1. V3Pt5 [P4/mmm]: DFT (r2SCAN) lattice parameter a 2.717 angstrom, length of lattice vector c 15.53 angstrom, volumetric mass density 16.34 g cm⁻³, mean nearest-neighbour (NN) spacing 2.652 angstrom
2. cubic boron nitride: DFT-PBEsol lattice parameter a 3.608 angstrom, volumetric mass density 3.510 g cm⁻³, mean nearest-neighbour (NN) spacing 1.562 angstrom, minimum first-shell distance around N 1.562 angstrom, first-shell N bond distance (max.) 1.562 angstrom [experiment: a = 3.615 Å (cubic (fcc)), density = 3.45 g/cm³ (cubic (borazon), single crystal)]
3. HfCrRuAl [F-43m], +0.8% (111) biaxial strain: DFT (r2SCAN) lattice parameter a 6.303 angstrom, volumetric mass density 9.510 g cm⁻³, mean nearest-neighbour (NN) spacing 2.704 angstrom, minimum first-shell distance around Ru 2.700 angstrom, first-shell Ru bond distance (max.) 2.739 angstrom, perpendicular strain ε⊥ along the (111) normal -0.406 %
4. Li3PO4 [Pnma], +1% biaxial strain in the (010) plane: DFT (r2SCAN) lattice parameter a 10.55 angstrom, lattice constant b 6.041 angstrom, length of lattice vector c 4.955 angstrom, volumetric mass density 2.436 g cm⁻³, mean nearest-neighbour (NN) spacing 1.689 angstrom, minimum first-shell distance around O 1.542 angstrom [experiment: Li3PO4 (Pnma): a = 10.483, b = 6.129, c = 4.926 Å (diffraction, on the paper's own axes); unstrained Li3PO4 (orthorhombic (S1_2), Pnma): density = 2.45 g/cm³]
5. Zr3Ni4Ge2Si2 [Immm], +1% (010) biaxial strain: DFT (r2SCAN) lattice parameter a 3.911 angstrom, lattice constant b 6.388 angstrom, length of lattice vector c 12.96 angstrom, volumetric mass density 7.282 g cm⁻³, mean nearest-neighbour (NN) spacing 2.482 angstrom, minimum first-shell distance around Si 2.361 angstrom
6. C6H6AlIO2 [P-1], P = 0.5 GPa: HSE06+D3 lattice parameter a 5.220 angstrom, lattice constant b 7.652 angstrom, length of lattice vector c 9.946 angstrom, volumetric mass density 2.303 g cm⁻³, mean nearest-neighbour (NN) spacing 1.200 angstrom, minimum first-shell distance around Al 1.705 angstrom
7. Ti3NiS6 [R-3], +1.6% (0001) biaxial strain: DFT (r2SCAN) lattice parameter a 5.977 angstrom, length of lattice vector c 16.78 angstrom, volumetric mass density 3.786 g cm⁻³, mean nearest-neighbour (NN) spacing 2.403 angstrom, minimum first-shell distance around S 2.391 angstrom, first-shell S bond distance (max.) 2.467 angstrom [experiment: unstrained Ti3NiS6 (R-3): a = 5.88, c = 16.98 Å (diffraction)]
8. Ga3Al2AsNP3 [C2221], +1.5% biaxial strain in the (001) plane: DFT (r2SCAN) lattice parameter a 5.393 angstrom, lattice constant b 26.49 angstrom, length of lattice vector c 5.237 angstrom, volumetric mass density 3.950 g cm⁻³, mean nearest-neighbour (NN) spacing 2.181 angstrom, minimum first-shell distance around As 2.454 angstrom